Experiment gives LaAg (Pm-3m) a C44 of 20.9 GPa (270 K, elastic constant measurement). Calculations on CsCl-type LaAg with LAK yield an elastic stiffness constant C33 of 66.0 GPa, an elastic stiffness constant C44 of 18.9 GPa and an elastic stiffness constant C66 of 18.9 GPa.
Measurements on Y (P63/mmc) find a C33 of 76.9 GPa, a C44 of 24.31 GPa (hcp, single crystal, 300 K, adiabatic) and a C66 of 24.7 GPa (hcp, 300 K). With SCAN, we obtain for hcp Y (space group P63/mmc) an elastic stiffness constant C33 of 79.2 GPa, an elastic stiffness constant C44 of 25.7 GPa and an elastic stiffness constant C66 of 26.2 GPa.
Calculations on rhombohedral Na3Li(SO4)2·6H2O (space group R3c) with vdW-DF3-opt2 yield an elastic stiffness constant C33 of 58.8 GPa, an elastic stiffness constant C44 of 15.0 GPa and an elastic stiffness constant C66 of 17.9 GPa.
With HSEsol, we obtain for Ta4AlC3 (space group P63/mmc) an elastic stiffness constant C33 of 410 GPa, an elastic stiffness constant C44 of 199 GPa and an elastic stiffness constant C66 of 163 GPa.
In the lab, NdB6 (Pm-3m) shows a C44 of 59 GPa (single crystal, 200 K, ultrasonic). Calculations on cubic neodymium hexaboride (NdB6) (space group Pm-3m) with r2SCAN+D3 yield an elastic stiffness constant C33 of 495 GPa, an elastic stiffness constant C44 of 76.4 GPa and an elastic stiffness constant C66 of 76.4 GPa.
As measured, Ca(OH)2 (P-3m1) has a C33 of 33.6 GPa (portlandite, single crystal, Brillouin spectroscopy), a C44 of 12 GPa (portlandite, single crystal, Brillouin spectroscopy) and a C66 of 35 GPa (portlandite, single crystal, Brillouin spectroscopy). Calculations on portlandite slaked lime with r2SCAN+rVV10 yield an elastic stiffness constant C33 of 54.9 GPa, an elastic stiffness constant C44 of 15.2 GPa and an elastic stiffness constant C66 of 38.1 GPa.
In experiments on Cr2O3 (R-3c), the C33 is 362 GPa (eskolaite, 298 K) and the C44 is 159 GPa (eskolaite, 298 K). Calculations on α-chromium(III) oxide with optB88-vdW yield an elastic stiffness constant C33 of 331 GPa, an elastic stiffness constant C44 of 144 GPa and an elastic stiffness constant C66 of 90.7 GPa.
Experimentally, CdGeAs2 (I-42d) has a C33 of 83.4 GPa (chalcopyrite, single crystal, 290 K, ultrasonic wave velocity), a C44 of 43.2 GPa (single crystal) and a C66 of 42.3 GPa (single crystal). With DFT (PBE), we obtain for chalcopyrite cadmium germanium arsenide an elastic stiffness constant C33 of 71.0 GPa, an elastic stiffness constant C44 of 36.5 GPa and an elastic stiffness constant C66 of 34.7 GPa.
As measured, MgF2 (P42/mnm) has a C33 of 205.3 GPa (298 K, ultrasonic pulse superposition), a C44 of 56.5 GPa (single crystal) and a C66 of 95.7 GPa (298 K, ultrasonic pulse superposition). With r2SCAN+D4, we obtain for rutile MgF2 (space group P42/mnm) an elastic stiffness constant C33 of 210 GPa, an elastic stiffness constant C44 of 57.3 GPa and an elastic stiffness constant C66 of 104 GPa.
Calculations on calcite-type cobalt(II) carbonate with LAK yield an elastic stiffness constant C33 of 160 GPa, an elastic stiffness constant C44 of 49.7 GPa and an elastic stiffness constant C66 of 62.3 GPa.
Calculations on skutterudite iridium triarsenide with revPBE+D3 yield an elastic stiffness constant C33 of 281 GPa, an elastic stiffness constant C44 of 85.1 GPa and an elastic stiffness constant C66 of 85.1 GPa.
In the lab, Mn3Sn (P63/mmc) shows a C33 of 165.3 GPa (hexagonal kagome, antiferromagnetic, single crystal, 300 K, resonant ultrasound spectroscopy), a C44 of 52 GPa (hexagonal kagome, antiferromagnetic, single crystal, 300 K, resonant ultrasound spectroscopy) and a C66 of 50.8 GPa (hexagonal kagome, antiferromagnetic, single crystal, 300 K, resonant ultrasound spectroscopy). Calculations on hexagonal Mn3Sn (space group P63/mmc) with BLYP yield an elastic stiffness constant C33 of 134 GPa, an elastic stiffness constant C44 of 43.6 GPa and an elastic stiffness constant C66 of 33.6 GPa.